First-principles data

- GeSi2 (Fmmm): SCAN+rVV10 theoretical widest gap near the Fermi level 0.288 eV, theoretical gap between filled and empty levels 0.288 eV
- WCr₃Al₂C₂ (P3m1, no. 156): r2SCAN (remark: without LO-TO splitting) highest zone-center phonon 694 cm-1
- LaPtAuGa₂ (Cmme, no. 67), Ir_Pt, 1 in every 6 substituted: r2SCAN density of states within about 0.4 eV of the Fermi level 0.558 states/eV per atom
- Ti4MoWCr6 (I4/mmm): HSE06 (remark: doubtful: a missing or small moment may come from starting with too little spin, or none) volume 13.5 Å³/atom
- B2 YbIr(110) slab, 9.3 Å thick layer: HSE06 theoretical band gap 0.00 eV
- Hf₂TaNbGe₂(100) slab (Immm, no. 71), 5.7 Å thick layer: HSE03 (remark: doubtful: it includes the strain energy of another functional's geometry) surface energy 2.50 J/m2
- TaPd₂(100) slab (Immm, no. 71), 5.7 Å thick layer: PBEsol surface energy 2.57 J/m2
- Pb₃SeTe₂(010) slab (C2/c, no. 15), 13.4 Å thick layer: LDA (remark: doubtful: it includes the strain energy of another functional's geometry) surface energy 0.43 J/m2
- Li₂SnS₂O (P1, no. 1): HSE06 theoretical band gap 2.71 eV
- InGa4AsSb4 (R3m), neutral Ga interstitial, 30-atom cell, from the pure elements: LDA (remark: doubtful: it includes the strain energy of another functional's geometry) formation energy 1.36 eV
- Ga₂AlBAs₄ (Cm, no. 8): r2SCAN volume 20.3 Å³/atom
- RbK₂LaI₆ (R3, no. 146), neutral La_K (site 2 of 2), supercell size: 30 atoms: PBEsol (remark: doubtful: two programs disagree under PBEsol) theoretical widest gap near the Fermi level 3.135 eV
- Mg₃ZnBi₂Sb₂N₈ (P1, no. 1): B3LYP (remark: doubtful: it includes the strain energy of another functional's geometry) energy of mixing from Mg2BiSbN4 and Zn2BiSbN4 in the Pmn21 structure -0.578 meV/atom
- VCoSi(112̄0) slab (R3̄m, no. 166), 7.5 Å thick layer: PBEsol surface energy 2.25 J/m2
- La₂Mn₂O₃Se₂(100) slab (I4/mmm, no. 139), 8.1 Å thick layer: HSE06 (remark: not the ground state) theoretical band gap 0.00 eV [experiment: bulk La2Mn2O3Se2 (I4/mmm): optical gap = 1.56 eV (single crystal, dark exciton)]
- Sr₂CuOsO₆ (I4/m, no. 87): HISS largest spin moment on one atom 1.135 μB